First-principles data

Within HSE06, Gd2O2Se [P-3m1, trigonal] is found to have a computed minimum direct band gap of 3.33 eV and a mass density of 7.83 g/cc. In the lab, it shows an optical gap of 3.6 eV (roughly, at an unstated temperature, on a powder).